With DFT-PBE, we obtain for B1 LiF (-0.5% biaxial strain parallel to (001)) a low-frequency dielectric constant of 11. Experiment gives unstrained LiF (Fm-3m) a static permittivity of 9 (298 K, dc).
With DFT-PBE, we obtain for tetragonal ZrHfGe$_2$O$_8$ (P$\bar{4}$m2) a m$_e$* of 0.25 m_0.
With DFT-PBEsol, we obtain for InAlP2 (P-4m2) (+2% biaxial strain in the (001) plane) (remark: doubtful) an average ε$_∞$ of 9.764 and a static refractive index n(0) averaged over directions of 3.125. In the lab, InAlP2 (alloy, F-43m) shows a refractive index of 2.9251 (film, at 1735.21 nm, spectroscopic ellipsometry at 1.735 µm).
Calculations on trigonal Mo$_2$SSe$_3$ (P3m1) with PBE+D3(BJ) yield a calculated E$_g$ of 0.7 eV.
With r²SCAN+rVV10, we obtain for tetragonal BiNdNaI (P4/mmm) a magnetic moment of 0.8 Bohr magnetons per atom.
Calculations on cubic CdAuLu$_6$ (Pm$\bar{3}$) (at p = 6 GPa) with LDA (VWN) yield a density of states within about 0.2 eV of the Fermi energy of 1.267 states/eV per atom.
With MACE-MPA-0+D3(BJ) (machine-learned potential), we obtain for trigonal GaInSSe (P3m1) (+2.4% biaxial strain parallel to (0001)) a lowest optical-branch frequency at the BZ center (negative for an imaginary mode) of 20.53 cm^-1.
With DFT-PBEsol, we obtain for monoclinic Ga$_3$P$_2$N (Cc) (uniaxial strain ∥ [100]: +3%, transverse dimensions constant) an average nearest-neighbour interatomic distance of 2.114 Å, a minimum first-shell distance around N of 1.995 Å and a longest N–neighbour distance in the first coordination sphere of 2.044 Å.
With PET-MAD-S 1.6+D3(BJ) (machine-learned potential), we obtain for orthorhombic Zr$_2$SiGeO$_8$ (Pmmm) an average volume per atom of 11 Å³ per atom.
Calculations on cubic FeBaO$_3$ (Pm$\bar{3}$m) (collinear AFM, moments changing sign from one (111) plane to the next) with DFT-PBE yield a density of states within about 0.4 eV of the Fermi energy of 0.307 states/eV per atom, a largest local magnetic moment (spin contribution) of 2.888 μB and an E − E$_{FM}$ (reference started ferromagnetic) of 187.3 meV per Fe atom.
Calculations on rhombohedral InScN$_2$ (R$\bar{3}$m) with PET-OMAD-S+D3(BJ) (machine-learned potential) yield a lowest optical-branch frequency at the BZ center (negative for an imaginary mode) of 107.7 cm^-1.
With HSEsol, we obtain for monoclinic SnHfS$_2$Se$_2$ (Pm) ((100)-plane biaxial strain: +2.4%, cell clamped out of plane) a calculated smallest direct gap of 1.072 eV.
With Tersoff (force field), we obtain for zinc-blende GaAs (-2% biaxial strain parallel to (110)) a lowest optical-branch frequency at the BZ center (negative for an imaginary mode) of 355.5 cm^-1.
With PET-OMAD-S (machine-learned potential), we obtain for cubic ZnTlY$_3$P$_4$ (P$\bar{4}$3m) a lowest optical-branch frequency at the BZ center (negative for an imaginary mode) of 54.65 cm^-1.
Calculations on trigonal LiSbTe$_2$ (P$\bar{3}$m1) (-2% uniaxial strain parallel to [0001]) with vdW-DF-cx yield an average volume per atom of 28 Å³ per atom.
With DFT (LDA), we obtain for tetragonal Cr$_2$CN (P4/mmm) a magnetic moment of 0.0 Bohr magnetons per atom.
Calculations on monoclinic VW$_2$HfSi$_4$ (Pm) with DFT-PBEsol yield a density of states within about 0.4 eV of the Fermi energy of 0.606 states/eV per atom, a spin polarization near E$_F$ of 3.88 % and a largest local magnetic moment (spin contribution) of 0.558 μB.
With DFT-PBEsol, we obtain for orthorhombic GaTlPAs (Ima2) an average volume per atom of 25 Å³ per atom.
Calculations on sphalerite-type CdSe with PBE+D4 yield an average volume per atom of 29 Å³ per atom. Experiment gives CdSe (P63mc) a volume of 28.05 Å³/atom (diffraction).
With DFT-PBEsol, we obtain for HfZr2TiO8 (C222) (+2.4% biaxial strain in the (001) plane) a longest O–neighbour distance in the first coordination sphere of 2.190 Å and a strain component in the direction normal to (001) of -2.970 %.
Calculations on monoclinic CoRuLi$_4$O$_6$ (C2) with PBE+U yield an E$_{form}$ of -1.9 eV atom⁻¹.
With DFT (LDA), we obtain for rhombohedral Al$_3$TiO$_6$ (R3) (+2.25% biaxial strain parallel to (0001)) a density of states within about 0.2 eV of the Fermi energy of 0.563 states/eV per atom, a spin polarization near E$_F$ of 100 % and a largest local magnetic moment (spin contribution) of 1.006 μB.
With DFT-PBE, we obtain for Cd₄SSeTe₂ (R3m) (+3% (0001) biaxial strain) a strain component in the direction normal to (0001) of -2.281 %.
With DFT-PBE, we obtain for trigonal AlGaInSb$_3$ (P3m1) a c$_{44}$ of 21.88 GPa, a Poisson's ratio (Hill) of 0.262, a theoretical Vickers hardness (H$_v$, empirical model) of 3.655 GPa, a longitudinal wave velocity of the polycrystalline aggregate of 3.890 km s⁻¹, a S-wave velocity of the polycrystalline material of 2.210 km s⁻¹ and an elastic-constant Debye temperature T$_D$ of 229.9 K.